compound & space group & functional & remark & formation energy per atom [eV/atom] & experimental value \\
\hline
Ba2Ag2SnAs & P-6m2 & TPSS & doubtful: it includes the strain energy of another functional's geometry & -0.63 & - \\
CrCoO$_{3}$ & R$\bar{3}$ & r²SCAN & doubtful & -1.81 & - \\
Ca$_{2}$SiF$_{8}$ & C2/m & SCAN+rVV10 & - & -3.93 & - \\
NiCaOS & Cmc2$_{1}$ & r²SCAN & - & -1.67 & - \\
ZnNiRuZr & F$\bar{4}$3m & PBEsol & - & -0.36 & - \\
NiAuAgIn2 & P3m1 & r²SCAN & - & -0.07 & - \\
ferroelectric NaNO$_{2}$ & - & WC & doubtful: it includes the strain energy of another functional's geometry & -0.89 & formation enthalpy = -358.7 kJ/mol (298.15 K, evaluated value quoted from National Bureau of Standards Technical Note 270) \\
Al$_{2}$RuNi & I$\bar{4}$m2 & r2SCAN+rVV10 & - & -0.47 & - \\
Ga$_{3}$InBSb$_{5}$ & R3m & LDA & - & 0.09 & - \\
Al$_{2}$Cu$_{2}$SO$_{3}$ & Cm & SevenNet-0 (machine-learned potential) & - & -1.62 & - \\
CaCuGa2Si & Imm2 & AM05 & doubtful: it includes the strain energy of another functional's geometry & -0.39 & - \\
Nb$_{2}$Ta$_{2}$Ti & C2/m & PBEsol & - & 0.02 & - \\
InAlS2 & C2 & PET-MAD-S 1.6 (machine-learned potential) & doubtful: it relaxed to a cell whose proportions differ from the given one's by over 8% & -0.94 & - \\
Bi$_{2}$InTe & P$\bar{1}$ & PBEsol & - & -0.09 & - \\
LiAgIn2Se4 & I-4 & LAK & doubtful: it includes the strain energy of another functional's geometry & -0.84 & - \\
V$_{2}$YLaO$_{8}$ & I$\bar{4}$m2 & r²SCAN & - & -3.28 & - \\